First-principles data

Formula; Symmetry; System; experiment; Theory; Result
MnFe3O8; C2/m; -; -; r2SCAN; calculated bandgap 0.00 eV
Cu2TiF8; P-1; -; -; r²SCAN+U; ρ_calc 3.83 g/cc
disulphur dinitride (S2N2); P21/c; -; -; HSE06; calculated direct gap E_g^dir 4.07 eV
LiSbSiO4; P21; -; -; r²SCAN+U; net spin moment 0.00 μ_B/atom
CsTlPb; I-42m; -; -; r2SCAN; "ρ_calc 7.00 g/cc; cohesive energy 2.03 eV per atom; density of states at the Fermi level 0.282 per eV per atom"
PaPtGe; Cm; no spin; -; r2SCAN; calculated bandgap 0.07 eV
iodine(III) chloride (ICl3); P-1; -; -; r²SCAN+D4; net spin moment 0.00 μ_B/atom
nickelous chloride (NiCl2); I212121; -; NiCl2 (R-3m): volume = 20.31 Å³/atom (diffraction); PBE; cell volume per atom 27.9 A^3/atom
TlAgHgTe2; I-4m2; -; -; r²SCAN+rVV10; heat of formation -0.16 eV per atom
NaLaTc2O6; Pmc21; -; -; r2SCAN; "largest atomic magnetic moment 1.38 μ_B; μ_0M_s 0.00 T; ferromagnetic stabilization energy relative to the lowest competing magnetic order -300 meV per magnetic atom"
Cs2MnCl5; P4/mmm; double counting: following, kelvin: 600; -; PBEsol+DMFT at 600 K; share of the density of states projected onto magnetic ions at the poorer edge of that gap 41 %
NdSbTe; P4/nmm; -; -; r²SCAN+rVV10; "ρ_calc 7.31 g/cc; decomposition energy (negative if stable) -97 meV per atom; density of states at the Fermi level 0.22 per eV per atom"
Zr5FeSn3; P63/mcm; -; -; r2SCAN; "ρ_calc 7.55 g/cc; decomposition energy (negative if stable) 26 meV per atom; cohesive energy 5.31 eV per atom; density of states at the Fermi level 0.59 per eV per atom"
TiSBr; P21/m; -; -; r2SCAN; cell volume per atom 23.1 A^3/atom
Ti4Nb2HgSb; Pmmm; -; -; r2SCAN; "ρ_calc 8.15 g/cc; decomposition energy (negative if stable) 51 meV per atom; cohesive energy 4.54 eV per atom; density of states at the Fermi level 1.10 per eV per atom"
SrZn2N2; P-3m1; -; -; r²SCANh; heat of formation -0.43 eV per atom
BeMnSiO4; I-4; -; -; r²SCAN+U; ρ_calc 3.46 g/cc
Cs2BeSiS4; C2; -; -; PBE; heat of formation -1.16 eV per atom
Co2TeO6; P21/c; -; -; r²SCAN+U+rVV10; calculated direct gap E_g^dir 1.75 eV
TlCuTiF7; P-1; element: Cu; -; PBEsol+U+V; "mean Hubbard parameter U from linear-response calculations 8.93 eV; average intersite interaction V with the ligands from linear-response theory 1.08 eV; d-projected weight at the valence-band maximum (VBM) within PBEsol+U+V 2 %"
BaCuB2O5; Pmmm; -; -; r2SCAN; calculated direct gap E_g^dir 1.75 eV
Ni3InAlSe2; R-3m; -; -; r2SCAN; cell volume per atom 15.9 A^3/atom
Ti4H5; P-43m; -; -; r2SCAN; cell volume per atom 9.1 A^3/atom
BaB2O3F2; P321; -; -; HSE06; heat of formation -3.04 eV per atom
RbTbSe2; R-3m; -; -; PBE; heat of formation -1.75 eV per atom
MnRh2S4; Fd-3m; -; -; r2SCAN; "largest atomic magnetic moment 4.04 μ_B; μ_0M_s 0.00 T; ferromagnetic stabilization energy relative to the lowest competing magnetic order -65.6 meV per magnetic atom"
scandium(III) phosphate (ScPO4); F-43m; -; ScPO4 (I41/amd): optical gap = 7.5 eV (powder, exciton peak in VUV luminescence excitation spectrum); DD-r²SCANH; calculated bandgap 9.56 eV
Ni5Ge3; C2/c; -; -; r2SCAN; cell volume per atom 12.1 A^3/atom
Ba2InSbSe5; Cmc21; -; band gap = 1.92 eV (powder); PBE; calculated bandgap 0.79 eV
KPdF3; Pnma; -; density = 4.4 g/cm³ (orthorhombic, GdFeO3 type, calculated from X-ray cell); r2SCAN; "ρ_calc 4.39 g/cc; cohesive energy 3.59 eV per atom"
Cs2Fe2OCl6; P-1; -; -; r²SCAN+U+rVV10; "largest atomic magnetic moment 3.56 μ_B; μ_0M_s 0.00 T; ferromagnetic stabilization energy relative to the lowest competing magnetic order -175.2 meV per magnetic atom"
ZrGeTe; P4/nmm; -; density = 7.51 g/cm³ (tetragonal, directly measured, not X-ray); PBE; "ρ_calc 7.31 g/cc; decomposition energy (negative if stable) -41 meV per atom; cohesive energy 4.91 eV per atom; density of states at the Fermi level 0.21 per eV per atom"